[DFT (PBEsol)] 15R-SiC (space group R3m), +1% uniaxial strain along [0001]: mean atomic volume = 10.4 Å³ per atom [expt.: unstrained SiC (P3m1): volume = 10.35 Å³/atom (diffraction)]
[DFT (PBE)] rhombohedral CuAl3 (space group R-3m): mean atomic volume = 15.1 Å³ per atom
[DFT (PBE)] stage-1 rubidium graphite, -1.2% uniaxial strain along [010]: mean atomic volume = 13.4 Å³ per atom
[optB88-vdW] trigonal hafnium ditelluride (space group P-3m1): mean atomic volume = 30.7 Å³ per atom
[DFT (PBEsol)] Pb4Mg4S7Se (space group Cm): mean atomic volume = 26.9 Å³ per atom
[PET-OMAD-S (machine-learned potential)] orthorhombic Ir3Pt (space group Cmmm), +2.4% uniaxial strain along [100]: mean atomic volume = 14.4 Å³ per atom
[PET-OMat-S+D3(BJ) (machine-learned potential)] hexagonal AlB2N2P (space group P-6m2), at 3 GPa: mean atomic volume = 12.1 Å³ per atom
[SevenNet-0+D3(BJ) (machine-learned potential)] rhombohedral Na2TiWO6 (space group R3), at 6 GPa: mean atomic volume = 11.5 Å³ per atom
[r²SCAN+rVV10] tetragonal PZT 50/50 (space group P4/mmm), at 7.5 GPa: mean atomic volume = 12.7 Å³ per atom
[PET-MAD-S 1.6 (machine-learned potential)] γ-CuI (space group F-43m): mean atomic volume = 27.1 Å³ per atom [expt.: volume = 29.08 Å³/atom (diffraction)]
[PET-OMat-S (machine-learned potential)] cubic lanthanum hexaboride (space group Pm-3m), +0.75% uniaxial strain along [001]: mean atomic volume = 10.3 Å³ per atom [expt.: unstrained LaB6 (Pm-3m): volume = 10.26 Å³/atom (diffraction)]
[GFN1-xTB (tight binding)] monoclinic ZrTi7N8 (space group P2/m), +2.4% uniaxial strain along [001]: mean atomic volume = 9.3 Å³ per atom